DFT results

formula & symmetry & measured & method & remark & result \\
\hline
ZnSnB$_2$O$_6$ & R-3, rhombohedral & - & HSE06 & - & calculated least direct gap 5.58 eV; density 5.18 g/cm³; energy above competing phases 32 meV/atom \\
Ag2AlBS4 & I-4 & - & r²SCAN & - & calculated least direct gap 2.74 eV \\
Ca$_2$Ba$_2$P$_2$O & I4/mmm, tetragonal & - & HSE06 & - & calculated least direct gap 1.14 eV \\
Sr$_3$B$_2$O$_6$ & Pnnm, orthorhombic & - & HSE06 & - & calculated least direct gap 5.30 eV; calculated band gap with spin-orbit coupling 5.30 eV \\
AlNdO$_3$ & R-3c, rhombohedral & - & HSE06 & 4f levels left out & calculated least direct gap 5.78 eV \\
Ca$_4$K$_2$Si$_8$O$_{21}$ & P-1, triclinic & - & HSE06 & - & calculated least direct gap 6.41 eV \\
Ag$_5$YSr$_2$Se$_6$ & C2/m, monoclinic & - & HSE06 & - & calculated least direct gap 1.96 eV \\
half-Heusler SnPtTi & F-43m, cubic & - & HSE06 & - & calculated least direct gap 2.20 eV \\
GaMg$_2$AsN$_4$ & Pmn2$_1$, orthorhombic & - & HSE06 & - & calculated least direct gap 3.56 eV \\
MgLi$_2$SiTe$_4$ & I-42m, tetragonal & - & HSE06 & - & calculated least direct gap 2.28 eV; calculated band gap with spin-orbit coupling 2.04 eV; density 3.96 g/cm³; energy above competing phases 13 meV/atom \\
CuLuSrS$_3$ & Cmcm, orthorhombic & - & HSE06 & - & calculated least direct gap 2.50 eV; calculated band gap with spin-orbit coupling 2.26 eV \\
CuC$_2$NH$_5$I & C2/c, monoclinic & - & HSE06+D3 & - & calculated least direct gap 3.85 eV; density 3.39 g/cm³; energy above competing phases 149 meV/atom \\
MgKAs & P4/nmm, tetragonal & - & HSE06 & - & calculated least direct gap 1.98 eV \\
In$_3$ScS$_6$ & R3, rhombohedral & - & HSE06 & - & calculated least direct gap 2.51 eV; calculated band gap with spin-orbit coupling 2.37 eV \\
olivine-type Mg$_2$SiSe$_4$ & - & - & HSE06 & - & calculated least direct gap 3.06 eV; calculated band gap with spin-orbit coupling 3.05 eV \\
Mo$_2$ScCsO$_8$ & P-3m1, trigonal & - & HSE06 & - & calculated least direct gap 5.21 eV \\
TiGeO$_3$ & R-3, rhombohedral & - & HSE06+D3 & - & calculated least direct gap 2.43 eV; density 4.17 g/cm³; energy above competing phases 138 meV/atom \\
Ga$_2$MnSe$_4$ & I-42m, tetragonal & Ga2MnSe4 (I-4): band gap = 2.5 eV (single crystal, 298 K, optical absorption edge); Ga2MnSe4 (defective chalcopyrite, I-4): band gap = 2.67 eV (single crystal, 0 K, temperature-dependent optical absorption) & HSE06 & - & calculated least direct gap 1.98 eV; calculated band gap with spin-orbit coupling 1.90 eV \\
double perovskite NbScCa$_2$O$_6$ & - & - & HSE06 & - & calculated least direct gap 4.91 eV \\
CrLaTeO$_6$ & P-31c, trigonal & - & HSE06 & - & calculated least direct gap 4.57 eV; calculated band gap with spin-orbit coupling 4.46 eV \\
In$_2$Sc$_4$O$_9$ & P-3c1, trigonal & - & r2SCANh & - & calculated least direct gap 5.33 eV; density 5.12 g/cm³; energy above competing phases 43 meV/atom \\
ZrSrGeO$_5$ & C2/c, monoclinic & - & HSE06 & - & calculated least direct gap 5.50 eV; density 4.86 g/cm³; energy above competing phases -10 meV/atom \\
ScGdO$_3$ & P6$_3$cm, hexagonal & - & HSE06 & - & calculated least direct gap 4.82 eV; calculated band gap with spin-orbit coupling 4.79 eV \\
B-type Sc2O3 & C2/m & Sc2O3 (Ia-3): band gap = 5.9 eV (single crystal) & HSE06 & - & calculated least direct gap 5.52 eV \\